First-principles data

Experiment gives Mn3Sn (P63/mmc) an ordered moment of 3 μB (for Mn, by neutron diffraction). LDA predicts that Mn3Sn (space group P63/mmc, No. 194) has a DOS within ~0.2 eV of E_F of 1.423 states/eV per atom, a DOS spin polarization near E_F of 66.02 %, a maximum local spin moment of 1.320 μB, a magnetocrystalline anisotropy energy (MAE, easy axis positive) of -0.131 meV/atom, a MAE density (easy axis if positive) of -1.640 MJ/m³ and a m_L (most magnetic element) of 0.003 μB.
SevenNet-0+D3(BJ) (machine-learned potential) gives Hf4O4TeS3 (space group I4mm) (I4mm order with 43% unlike pairs) a volume of 15.8 Å3/atom.
r²SCAN gives La3CuSiS7 (space group P63, No. 173) a hole effective mass (harmonic mean over directions) of 1.607 m_0.
SevenNet-0 (machine-learned potential) predicts that Tl2LiTiCl6 (space group P-3m1, No. 164) has an elastic constant C44 of 2.36 GPa, an isotropic Poisson ratio (VRH) of 0.308, an aggregate compressional wave velocity V_P of 2.040 km s⁻¹, a transverse wave speed c_T in a polycrystalline solid of 1.075 km s⁻¹ and a θ_D from elastic constants of 118.4 K.